Computed values

According to PBEsol, a neutral Mg vacancy in SrMg2Pd (space group Cmcm) (32-atom cell, from the pure elements) has an E_f of 1.28 eV. At the PBEsol level, the neutral N vacancy (site 2 of 2) in Al6N5P (space group P31m, #157) (36-atom host supercell, chemical potentials taken from the elemental phases) shows an E_f of 5.06 eV. According to LDA, a neutral Ti-on-Mo antisite in ZrTi2MoN2 (space group P2/m) (24-atom cell, from the pure elements) (remark: doubtful: it includes the strain energy of another functional's geometry) has an E_f of -1.28 eV. At the PBEsol level, a Nb atom occupying a Zr lattice site in ZrVB4 (space group P6/mmm, #191) (1 out of 4) shows a reflectance at 589 nm of 46.94 %, a real part of the complex refractive index at 589 nm of 2.518, an extinction coefficient κ (λ = 589 nm) of 2.570, a real part of the complex refractive index at 193 nm of 2.184 and an extinction coefficient κ (λ = 193 nm) of 1.716. According to r2SCAN, neutral C in an interstitial position in trigonal barium disilicide (space group P-3m1, #164) (supercell size: 27 atoms) has a D(E) averaged from about 0.4 eV below to about 0.4 eV above EF of 0.337 states/eV per atom. According to PBEsol, an As atom occupying a Ge lattice site in SnCoGe (space group F-43m, #216) (1 out of 8) has a D(E) averaged from about 0.4 eV below to about 0.4 eV above EF of 0.528 states/eV per atom. At the HSE06 level, the Ga5N2As2Sb (11-20) surface (space group R3m, #160) (film thickness 7.4 Å) shows an electron affinity χ of 3.47 eV. At the SOGGA11 level, Ba4Zn6TlGaSn8 (space group I-42m, #121) shows a volume per atom of 28.4 Å^3/atom. According to LDA, MgRh2Ga4 (space group P42/mnm, #136) has a D(E) averaged from about 0.4 eV below to about 0.4 eV above EF of 0.400 states/eV per atom. At the PBEsol level, a Mn atom occupying a vanadium lattice site in vanadium aluminum carbide MAX phase (space group P63/mmc, #194) (1 out of 16) shows a D(E) averaged from about 0.4 eV below to about 0.4 eV above EF of 0.579 states/eV per atom. According to r2SCAN+SOC, the Ta2Mo (1 1 0) surface (space group I4/mmm, #139) (film thickness 4.5 Å) (remark: doubtful) has a D(E) averaged from about 0.2 eV below to about 0.2 eV above EF of 1.114 states/eV per atom. According to v2-sregTM, a neutral Rh-on-Au antisite defect (5-fold site) in La2RhAu3Zn4 (space group P-4m2, #115) (supercell size: 30 atoms) has a D(E) averaged from about 0.4 eV below to about 0.4 eV above EF of 0.601 states/eV per atom. At the HSE06 level, ZrAuZn2 (space group F-43m, #216) shows a D(E) averaged from about 0.4 eV below to about 0.4 eV above EF of 0.286 states/eV per atom. At the PET-OMat-S (machine-learned potential) level, Mg7InSn2 (space group I4/mmm, #139) shows a formation enthalpy of -0.11 eV/atom. According to AM05, a neutral Pb-on-S antisite defect (next to 6 Pb) in BaPb2S3 (space group P-3m1, #164) (24-atom host supercell, chemical potentials taken from the elemental phases) (remark: doubtful: it includes the strain energy of another functional's geometry) has an E_f of 3.51 eV. At the MACE-MPA-0 (machine-learned potential) level, CaCuBi (space group P63mc, #186) shows a volume per atom of 23.9 Å^3/atom. At the HSE06 level, S substituting for As in Al2PAs (space group Pca21) (1 in 8) shows a computed HOMO-LUMO gap of 0.553 eV, a net spin magnetic moment per cell of 1 μB and a maximum local spin moment of 0.128 μB. According to r2SCAN+rVV10, a sheet of Cu2MoSe4 (space group I-42m, #121) (4 monolayers) has an ionization potential (IP) of 5.47 eV. According to SevenNet-l3i5 (machine-learned potential), RbBiF6 (space group R-3) has a volume per atom of 18.8 Å^3/atom. Measurements on it find a volume of 16.93 Å³/atom (diffraction). According to PBEsol, Ba3Ag2Sn2 (space group C2/m, #12) has a volume per atom of 33.9 Å^3/atom. At the r2SCAN+rVV10 level, the alpha-lithium azide (0 1 0) surface (film thickness 8.2 Å) shows an ionization potential (IP) of 5.96 eV. According to PBEsol, the Hf3NbN4 (11-20) surface (space group R-3m, #166) (film thickness 7.9 Å) has a computed E_gap of 0.00 eV. At the r2SCAN level, a Hg atom occupying a Cu lattice site in Cu2MnGeS4 (space group I-42m, #121) (1 out of 8) shows a net spin magnetic moment per cell of 19.02 μB and a maximum local spin moment of 4.234 μB. According to PET-OMat-S (machine-learned potential), a Sn atom occupying a Cr lattice site in C40 chromium disilicide (space group P6222, #180) (1 out of 9) has an energy of substitution of 6.79 eV.